DFT results

cadmium(II) oxide (CdO) (No. 216), (110)-oriented surface, 3.5 Å film / DFT-LDA / average nearest-neighbour interatomic distance 2.065 Å / distance between the top and bottom atomic planes of the slab 1.887 Å / minimum atomic pair distance r_min 2.065 Å
BaSr (Cmmm), (010) surface, 16.8 Å film / GGA-PBE / density of states within about 0.2 eV of the Fermi energy 1.183 states/eV per atom
GeNi4Si3 (No. 146) / GGA-PBEsol / computed band gap Eg 0.00 eV
MoNbSi6W(100) (No. 42), 6.8 Å film / GGA-PBEsol / WF 4.18 eV
LaO6Sc2Y(010) (No. 8), 5.2 Å film / GGA-PBEsol / ionization energy 4.38 eV
S2Se2TaW (No. 156) / rev-vdW-DF2 / density of states within about 0.4 eV of the Fermi energy 0.352 states/eV per atom
Ba2Te3(110) (No. 109), 7.0 Å film / PET-OMAD-S (machine-learned potential) / surface formation energy 0.38 J/m2
sodium sulphide (Na2S) (No. 225) / DFT-LDA / mean atomic volume 21.7 A^3/atom [measured: volume = 23.39 Å³/atom (diffraction)]